First-principles data

When rhombohedral bismuth ferrite (-1% biaxial strain parallel to (0001)) is calculated with LAK, the calculated band gap is 2.2 eV.

We ran DFT (LDA) on CaLaCoNi in Amm2, No. 38 and found that its volume is 20 Å³ per atom.

When yttrium tantalate (YTaO$_{4}$) in Cmc2$_{1}$, No. 36 is calculated with OFR2, the calculated smallest direct gap is 3.962 eV. When YTaO4 (C2/c) is measured, the optical gap is 5.0 eV (single crystal, absorption edge from Tauc plots of polarized transmittance).

When ordered Cd$_{0.25}$Zn$_{0.75}$Se$_{0.75}$Te$_{0.25}$ in Cm, No. 8 is calculated with DFT-PBEsol, the bulk modulus is 55 GPa.

When CuInSSe in Cc, No. 9 is calculated with DFT-HSE06, the volume is 23 Å³ per atom.

When PdPtS$_{2}$ in Pmmm, No. 47 is calculated with DFT-HSE06, the calculated smallest direct gap is 1.163 eV.

When SrCu2Te2 in I4/mmm is calculated with MVS (remark: doubtful), the hole mass (harmonic mean over directions) is 0.621 m_e.

We ran DFT-HSE06 on RbYSSe in R3m and found that its calculated band gap is 3.0 eV.

We ran PET-OMat-S (machine-learned potential) on ScPtLi$_{2}$ in P4/mmm, No. 123 (pressure: 10 GPa) (remark: without LO-TO splitting) and found that its top optical phonon is 463 cm⁻¹.

We ran PET-OMat-S (machine-learned potential) on CuGeBi in P3m1, No. 156 and found that its volume is 22 Å³ per atom.

When SnMoS$_{4}$ in R3m, No. 160 is calculated with r2SCAN+D3(BJ), the density is 4.714 g/cm³, the mean distance to the nearest neighbour is 2.496 Å, the lattice constant a is 3.376 Å, the lattice constant c is 36.72 Å and the mean distance from the Sn site to its 6 nearest neighbours is 2.537 Å.

We ran RS-DDH on ordered Sc$_{0.5}$Ga$_{0.5}$N in P2/m, No. 10 (-1.2% biaxial strain parallel to (100)) and found that its calculated smallest direct gap is 2.351 eV.